First-principles data

Be3Mn4Si3O12S [P-43n] by LDA -> bulk modulus 126 GPa; vs measured: bulk modulus 111 GPa (helvite, single crystal, single-crystal compression)
NaVSi2O6 pyroxene by optB88-vdW -> bulk modulus 115 GPa; vs measured: bulk modulus 114.7 GPa (single crystal, single-crystal XRD in diamond-anvil cell to 11 GPa)
CoCO3 [No. 167] by LAK, Reuss's bound, as under hydrostatic pressure -> bulk modulus 127 GPa; vs measured: bulk modulus 125 GPa
A15 V3Ge [Pm-3n] by RPBE -> bulk modulus 174 GPa; vs measured: bulk modulus 176.7 GPa (A15, 4 K, adiabatic)
matlockite-type PbBrF by r2SCANh -> bulk modulus 39 GPa
karrooite (MgTi2O5) [No. 63] by optB86b-vdW -> bulk modulus 168 GPa; vs measured: bulk modulus 158 GPa (karrooite, pseudobrookite type, disordered cations, isothermal, K' fixed at 4, high-pressure X-ray diffraction)
InVO4-III by PBE+U, Reuss's bound, as under hydrostatic pressure -> bulk modulus 73 GPa; vs measured: bulk modulus 69 GPa (CrVO4-type)
hexagonal Ti5Si3 by PBE+D3 -> bulk modulus 153 GPa; vs measured: bulk modulus 140 GPa (single crystal, Hill average of elastic constants measured by resonance)
geikielite (MgTiO3) [R-3] by PET-MAD, Reuss's bound at 300 K, on a structure that the potential relaxed and DFT didn't -> bulk modulus 155 GPa; vs measured: bulk modulus 161 GPa (single crystal, high-pressure single-crystal X-ray diffraction)
calcite CaCO3 [R-3c] by r2SCAN0 -> bulk modulus 86 GPa; vs measured: bulk modulus 67 GPa (powder, synchrotron X-ray diffraction to 1.75 GPa)
rutile (TiO2) by r2SCAN+D3 -> bulk modulus 240 GPa; vs measured: bulk modulus 203 GPa (rutile, powder, isothermal, K' assumed 4, cubic anvil press XRD)
fluorite CaF2 by r²SCAN -> bulk modulus 90 GPa; vs measured: bulk modulus 86 GPa (fluorite, equation of state)